Simulation summary

## gray selenium (Se)
PBE+D3 results
volume: 25.7 Å³ per atom
observed: volume 26.10 Å³/atom (diffraction)

## B2 NiZn
GGA-PBE results
volume: 12.1 Å³ per atom
observed: volume 12.30 Å³/atom (diffraction)

## L12 Au3Ni, at 8 gigapascals
GGA-PBE results
volume: 15.5 Å³ per atom

## VNbO4 in I-4m2, +0.5% biaxial strain in the (100) plane
MACE-MPA-0 (machine-learned potential) results
volume: 13.0 Å³ per atom

## rock-salt vanadium monoxide in Fm-3m
GGA-PBEsol results
volume: 9.2 Å³ per atom
observed: volume 8.57 Å³/atom (diffraction)

## orthorhombic Ti3Ta2VN6 in Amm2
GGA-PBE results
volume: 9.9 Å³ per atom

## tetragonal BaIrAgIn2 in I4mm
SevenNet-0 (machine-learned potential) results
remark: doubtful: it relaxed to a cell whose proportions differ from the given one's by over 8%
volume: 27.0 Å³ per atom

## rhombohedral Cu6InAuS4 in R-3
GGA-PBEsol results
volume: 16.1 Å³ per atom

## tetragonal BaFe2As2 in I4/mmm, -0.8% uniaxial strain along [001]
GGA-PBE results
volume: 20.1 Å³ per atom
observed: unstrained BaFe2As2 (I4/mmm): volume 20.43 Å³/atom (293 K, diffraction)

## tetragonal Fe2As in P4/nmm
GGA-PBE results
volume: 13.0 Å³ per atom
observed: volume 13.10 Å³/atom (diffraction)

## orthorhombic MgZnO2 in Cmmm, (001) biaxial strain, ε = +1.6%
PBE+D3 results
volume: 12.9 Å³ per atom

## RuB2 in Pmmn
GGA-PBE results
volume: 9.1 Å³ per atom
observed: volume 8.97 Å³/atom (diffraction)

## trigonal MgZn3S4 in P3m1
GGA-PBE results
volume: 20.9 Å³ per atom

## monoclinic Na4ZrCO6 in C2
GGA-PBE results
volume: 14.7 Å³ per atom

## rhombohedral B6N5As in R32
GFN1-xTB (tight binding) results
volume: 10.2 Å³ per atom

## monoclinic Pt3PdGeSi3 in Pm, (100) biaxial strain, ε = +1.5%
GGA-PBEsol results
volume: 15.4 Å³ per atom

## lithium fluoride, (001) biaxial strain, ε = -0.5%
RPBE+D3 results
volume: 8.4 Å³ per atom
observed: unstrained LiF (Fm-3m): volume 8.17 Å³/atom (diffraction)

## rock-salt ScN in Fm-3m, -2.25% biaxial strain in the (001) plane
SCAN results
volume: 11.0 Å³ per atom
observed: unstrained ScN (Fm-3m): volume 11.46 Å³/atom (diffraction)

## rhombohedral CdMnTi2O6 in R3, (0001) biaxial strain, ε = -0.75%
MACE-MPA-0 (machine-learned potential) results
volume: 11.7 Å³ per atom

## orthorhombic MnFeNi2 in Pmmm
SevenNet-0 (machine-learned potential) results
remark: not the ground state
volume: 11.4 Å³ per atom

## monoclinic SnGeSi in C2/m, (001) biaxial strain, ε = +0.5%
GFN1-xTB (tight binding) results
volume: 25.8 Å³ per atom

## B20 cobalt monosilicide in P2_13, at 4 gigapascals
r2SCAN meta-GGA results
volume: 10.4 Å³ per atom

## zinc-blende lithium bromide
vdW-DF2 results
volume: 26.9 Å³ per atom
observed: LiBr (Fm-3m): volume 20.81 Å³/atom (diffraction)

## Hg2Zn5S6Te in R3m
r²SCAN+D3(BJ) results
volume: 22.2 Å³ per atom

## tetragonal Na8IrPtO8 in P4/m
PET-OMAD-S (machine-learned potential) results
volume: 13.2 Å³ per atom

## PbTiO3 in R3m
DFT-LDA results
volume: 11.9 Å³ per atom
observed: PbTiO3 (P4mm): volume 12.62 Å³/atom (298 K, diffraction)

## tetragonal PtHgPb4 in I422
SevenNet-0 (machine-learned potential) results
volume: 27.2 Å³ per atom

## SnGeSi6 in P-42m, at 6 GPa
GFN1-xTB (tight binding) results
volume: 21.9 Å³ per atom

## B1 yttrium antimonide, at 4.5 gigapascals
GGA-PBEsol results
volume: 26.9 Å³ per atom
observed: YSb (Fm-3m) at ambient pressure: volume 29.28 Å³/atom (diffraction)

## HfMoN2 in P-3m1, +2% biaxial strain in the (11-20) plane
GGA-PBE results
volume: 11.3 Å³ per atom

## tetragonal InLiO in P-42m
GGA-PBE results
volume: 17.2 Å³ per atom

## trigonal Zn2SeTe in P3m1
GGA-PBE results
volume: 26.5 Å³ per atom